Computed values

We ran r²SCAN on the (11-20) facet of trigonal AlH<sub>6</sub>LiMg in P321, #150 and found that its surface energy σ is 0.62 J/m2.
We ran r²SCAN on the (11-20) facet of rhombohedral Al<sub>3</sub>Hf<sub>2</sub>Ni in R-3m, #166 and found that its electron work function is 4.24 eV.
We ran r²SCAN on the (114) surface of TcNi in I41/amd (no spin) and found that its electron work function is 4.51 eV.
When the (103) surface of TiMnPt2 in P4/mmm is calculated with r²SCAN, the electron work function is 4.41 eV.
When tetragonal CdMgS<sub>2</sub> in P-4m2, #115 is calculated with r²SCAN+rVV10, the net magnetization is 0.00 Bohr magnetons per atom.
We ran diffusion Monte Carlo on cohesion (with LDA's fixed nodes) on MgBeSi2P4 in I-4 and found that its diffusion Monte Carlo cohesive energy is 3.91 eV/atom.
We ran the RPA on the bulk modulus (on r²SCAN's orbitals) on hexagonal Bi<sub>2</sub>S<sub>6</sub>Ta<sub>3</sub> in P6<sub>3</sub>/mcm, #193 and found that its random phase approximation (RPA) bulk modulus B is 79.4 GPa.
We ran r²SCAN+rVV10 on the (2 0 -1) facet of monoclinic NbSbTe in C2/m, #12 and found that its surface energy σ is 0.36 J/m2.
When rhombohedral BiMg<sub>2</sub>N in R-3m, #166 is calculated with r²SCAN+rVV10, the net magnetization is 0.00 Bohr magnetons per atom.
When olivine MnO<sub>4</sub>P is calculated with r²SCAN+U, the ρ is 3.60 g/cm^3 and the energy relative to competing phases is 16 meV/atom. Experiment gives it a density of 3.4 g/cm³ (purpurite).
We ran r²SCAN on tetragonal MgNi<sub>2</sub>O<sub>3</sub> in I4/mmm, #139 and found that its largest atomic magnetic moment is 1.57 Bohr magnetons, its saturation magnetic polarisation J<sub>s</sub> is 0.00 T and its ferromagnetic stabilization energy relative to the lowest competing magnetic order is -151 meV per magnetic atom.
When Tm5Co2Ag in I4/mcm is calculated with r²SCAN (remark: 4f moments left out; the magnetic order is undecided), the largest atomic magnetic moment is 0.54 Bohr magnetons, the saturation magnetic polarisation J<sub>s</sub> is 0.02 T, the absolute spin polarisation at the Fermi level is 18 % and the ferromagnetic stabilization energy relative to the lowest competing magnetic order is 3 meV per magnetic atom.
We ran r²SCAN+rVV10 on the (1 1 0) facet of cubic GaSb and found that its valence band maximum below the vacuum level is 4.68 eV. Experimentally, it has an ionisation energy of 4.91 eV ((110) face).
We ran r²SCAN on the (110) surface of CaRh in Pm-3m and found that its electron work function is 3.33 eV.
When orthorhombic Ba<sub>4</sub>Cu<sub>6</sub>Nd<sub>2</sub>O<sub>13</sub> in Fmmm, #69 is calculated with r²SCAN, the elastic shear modulus is 51 GPa and the Young's modulus (Y) is 132 GPa.
We ran HSE on cubic MgS<sub>4</sub>Zn<sub>3</sub> in P-43m, #215 and found that its theoretical smallest direct gap is 3.62 eV. In experiments on Zn0.75Mg0.25S (alloy, P63mc), the band gap is 3.95 eV (film, 300 K, optical transmission).
When the (1 0 0) facet of L10 CoPt in P4/mmm, #123 is calculated with r²SCAN, the electron work function is 4.67 eV.
We ran r²SCAN+rVV10 on monoclinic BaCl<sub>5</sub>Gd in C2/c, #15 (remark: the magnetic order is undecided) and found that its net magnetization is 1.00 Bohr magnetons per atom.
When KScSiO4 in P31c is calculated with DD-RSH-CAM, the theoretical E<sub>g</sub> is 8.40 eV.
We ran r²SCANh on MnGa2S4 in I-4 and found that its electronic band gap (r2SCANh hybrid meta-GGA) is 3.46 eV and its offset of the lowest direct bandgap above the fundamental bandgap with the r2SCANh hybrid functional is 0.00 eV. As measured, it has a band gap of 3.75 eV (single crystal, along c, spectroscopic ellipsometry).
When tetragonal AlSi<sub>7</sub>Ti<sub>4</sub> in I-4m2, #119 is calculated with r²SCAN, the ρ is 4.00 g/cm^3, the energy relative to competing phases is -10 meV/atom, the crystal binding energy relative to isolated atoms is 5.14 eV/atom and the N(E<sub>F</sub>) is 0.27 per eV per atom.
We ran r²SCAN+rVV10 on tetragonal HfHg in P4/nmm, #129 and found that its theoretical E<sub>g</sub> is 0.00 eV.
When the (010) surface of CsNaPbO3 in C2/c is calculated with r²SCAN+rVV10, the surface energy σ is 0.66 J/m2.
We ran r²SCAN on orthorhombic CoGd<sub>2</sub>Sn<sub>4</sub> in Pnma, #62 and found that its ρ is 8.48 g/cm^3, its energy relative to competing phases is 12 meV/atom, its crystal binding energy relative to isolated atoms is 4.20 eV/atom and its N(E<sub>F</sub>) is 0.36 per eV per atom.